First-principles data

crystal	space group	system	expt.	functional	remark	result
Ga5Al3As8	#160	lead atom occupying an aluminum lattice site (Pb_Al) (site 2 of 3), site fraction 1/9	-	TM	doubtful	net μ_spin per cell 0.347 Bohr magnetons; largest on-site spin moment 0.041 Bohr magnetons
alpha-diniobium carbide	#62	germanium atom occupying a carbon lattice site (Ge_C), site fraction 1/8	-	r²SCAN+D3(BJ)-ATM	-	substitution energy 3.84 eV
Sc2InHf2N5	#12	neutral oxygen interstitial defect (O_i), relative to the pure elements, supercell of 30 atoms	-	DFT (r2SCAN)	-	ΔEf -1.10 eV
TaV5C6(010) slab	#12	t_film = 8.9 Å	-	DFT (r2SCAN)	-	average nearest-neighbor distance ⟨dNN⟩ 2.015 Å; slab thickness between the outermost nuclei 7.527 Å; shortest interatomic distance 1.943 Å
B1 neptunium monotelluride	-	-	-	DFT-LDA	-	mean density of states in a window of roughly ±0.4 eV centred on EF 3.619 states/eV per atom; spin polarization around the Fermi energy 86.43 %; largest on-site spin moment 3.849 Bohr magnetons
kesterite CZTSe	#82	niobium atom occupying a copper lattice site (Nb_Cu) (site 1 of 2), site fraction 1/10	-	SevenNet-l3i5 (machine-learned potential)	-	substitution energy 0.65 eV
Bi6Se4S2Te3	#2	-	-	r²SCAN+D3(BJ)	-	average electron effective mass 0.16 m_e
Zr2ZnN	#194	neutral zirconium vacancy (V_Zr), relative to the pure elements, supercell of 32 atoms	-	PET-MAD-S 1.6 (machine-learned potential)	-	ΔEf 3.28 eV
KLi2AcBi2(11-20) slab	#164	t_film = 7.3 Å	-	DFT (PBEsol)	-	E_vac − E_CBM 3.03 eV
LaC8	#191	-	-	DFT-LDA	doubtful: it includes the strain energy of another functional's geometry	ΔEf -0.09 eV atom⁻¹
BaCoSO	#11	lanthanum atom occupying a barium lattice site (La_Ba), site fraction 1/8	-	DFT (PBEsol)	doubtful	net μ_spin per cell 0.130 Bohr magnetons; largest on-site spin moment 1.687 Bohr magnetons
Mo3SnS7Te	#156	antimony atom occupying a molybdenum lattice site (Sb_Mo) (site 1 of 3), 8.33% Sb doping	-	rVV10	-	mean density of states in a window of roughly ±0.4 eV centred on EF 0.175 states/eV per atom
Mg3Cd2Zn3S8	#6	indium atom occupying a magnesium lattice site (In_Mg) (site 3 of 3), site fraction 1/6	-	hybrid DFT (HSE06)	-	substitution energy 3.19 eV
MoSTe	#187	-	-	optB88-vdW	-	theoretical electronic gap between occupied and empty levels 0.000 eV
ilmenite NiTiO3	R-3	-	-	rMS-RPBEl	not the ground state	theoretical largest spacing between adjacent energy levels near the Fermi level 1.823 eV; theoretical electronic gap between occupied and empty levels 1.823 eV
RuRh2Pt(100) slab	#139	t_film = 3.8 Å	-	HISS+SOC	doubtful: it includes the strain energy of another functional's geometry	γ_surf 2.77 J m⁻²
SnGeSeTe	#6	neutral germanium vacancy (V_Ge), calculated in a cell of 32 atoms	-	DFT (r2SCAN)	-	theoretical electronic gap between occupied and empty levels 0.000 eV
TbCo3B2	#191	neutral cobalt vacancy (V_Co), relative to the pure elements, supercell of 36 atoms	-	MACE-MPA-0 (machine-learned potential)	-	ΔEf 2.35 eV
2H-cadmium iodide	#164	-	band gap = 3.48 eV (an indirect gap, at 77 K, by optical absorption, on a single crystal)	LDA+SOC	-	theoretical band gap 1.76 eV
Hf2TiV2S10	P-3m1	Bi substituting for V, 1 in 6	-	GAM	doubtful: the cells may differ in a second way, such as a distortion that only some of them made, so their differences needn't come from the stated change	mean density of states in a window of roughly ±0.4 eV centred on EF 0.329 states/eV per atom; spin polarization around the Fermi energy 69.99 %; largest on-site spin moment 1.590 Bohr magnetons
ZrNb2CN2	P-3m1	Hf substituting for Zr, 1 in 4	-	DFT (PBEsol)	-	mean density of states in a window of roughly ±0.4 eV centred on EF 0.371 states/eV per atom
Zr3Pd2Pt2As4	#42	-	-	HISS	-	theoretical band gap 1.22 eV
auricupride (AuCu3)	-	-	-	DFT (PBEsol)	-	mean density of states in a window of roughly ±0.4 eV centred on EF 0.295 states/eV per atom
KHBr2	P63/mmc	neutral H vacancy, 32-atom cell, from the pure elements	-	N12	doubtful: it includes the strain energy of another functional's geometry	ΔEf 1.14 eV